First-principles data

GeSi3 in P3m1, +1.2% equibiaxial strain in (0001) | r2SCAN | energy relative to the unstrained cell: 4.104 meV/atom | mean in-plane stress, positive in tension: 2.662 GPa
CuHg2AlS4 in I-42m | HSE06 | volume: 22 Å³ per atom
Ti2Pt2GeSn in R3m | r2SCAN | static permittivity: 23
AlNO4 in I-4 | PBEsol | lowest optical phonon at the zone centre (negative if imaginary): 177.4 cm⁻¹ | mean lattice thermal conductivity at 300 K: 7.595 W/(m K) | lattice thermal conductivity across the c axis at 300 K: 8.526 W/(m K) | lattice thermal conductivity along the c axis at 300 K: 5.732 W/(m K) | mean lattice thermal conductivity at 300 K with a single isotope of each element: 7.600 W/(m K)
Na2CdPb in F-43m | r²SCAN+rVV10 | density of states within about 0.2 eV of the Fermi level: 0.118 states/eV per atom
CsRbGeF4Br2 in I-4m2 | r²SCAN+SOC | hole mass (harmonic mean over directions): 2.991 m_e | energy of mixing from Rb2GeF4Br2 and Cs2GeF4Br2 in the I4/mmm structure: 5.581 meV/atom
YTeF in P6_3mc | WC | mean electron mass: 1.11 electron masses
GaInAsSb in P3m1, +0.75% equibiaxial strain in (11-20) | r2SCAN | lowest optical phonon at the zone centre (negative if imaginary): 27.63 cm⁻¹
CdHgZn2Se4 in P3m1, applied [11-20]–[1-100] shear of +4.5% | r2SCAN | lowest optical phonon at the zone centre (negative if imaginary): 20.05 cm⁻¹
CdO in I4/m, +3.6% uniaxial strain along [100], other dimensions held | r²SCAN+rVV10 | theoretical band gap: 0.5 eV [measured: CdO (Fm-3m): optical gap 2.3 eV (undoped)]
BiTlF6 in R-3 | HSE06 | energy of formation: -2.2 eV per atom
Zr3Mg in Pmmm | LDA | density of states within about 0.2 eV of the Fermi level: 1.039 states/eV per atom
SrCd2O3 in P-3m1 | HSE06 | theoretical smallest direct gap: 2.013 eV
β-vanadium pentoxide | PET-MAD-S 1.6+D3(BJ) (machine-learned potential) | volume: 11 Å³ per atom [measured: V2O5 (Pmmn): volume 12.80 Å³/atom (292 K, diffraction)]
HfZrGa in P4/nmm | MACE-MPA-0 (machine-learned potential) | volume: 21 Å³ per atom
Au2B in P63/mmc | HSE06 | lowest optical phonon at the zone centre (negative if imaginary): 40.97 cm⁻¹
Ag8BC3 in Pm-3m | PET-OMAD-S (machine-learned potential) | shear modulus (Hill average): 35.68 GPa | Young's modulus (Hill average): 98.45 GPa | highest zone-centre vibration of the computed cell: 339.5 cm⁻¹ | Poisson's ratio (Hill average): 0.380 | longitudinal speed of sound in a polycrystal: 4.522 km/s | transverse speed of sound in a polycrystal: 1.992 km/s
Ta2NbSi2 in P4/mbm | PBEsol+SOC | density of states within about 0.2 eV of the Fermi level: 0.606 states/eV per atom
Ta2Se in P4/nmm, -2.4% uniaxial strain along [110] | r²SCAN+rVV10 | density of states within about 0.2 eV of the Fermi level: 0.612 states/eV per atom
AlB2-type tantalum diboride in P6/mmm, +2.4% biaxial (10-10) strain at constant perpendicular cell length | PET-MAD-S 1.6 (machine-learned potential) (remark: without LO-TO splitting) | top optical phonon: 823 cm⁻¹
ZrTiSe2Te2 in P3m1 | r²SCAN+rVV10 | lattice constant a: 3.776 Å | lattice constant c: 12.90 Å | density: 5.757 g/cm³ | mean distance to the nearest neighbour: 2.692 Å
CaMgPd2Al2 in P-3m1 | HSE06 (remark: doubtful: it includes the strain energy of another functional's geometry) | energy of formation: -0.8 eV per atom
C15 LaMg2 | SevenNet-0 (machine-learned potential) (remark: without LO-TO splitting) | top optical phonon: 216 cm⁻¹
MnNi7 in Fm-3m, -2.25% equibiaxial strain in (001) | PBEsol+SOC | density of states within about 0.2 eV of the Fermi level: 1.256 states/eV per atom | largest spin moment on one atom: 3.170 μB | largest orbital moment on one atom, in size: 0.061 μB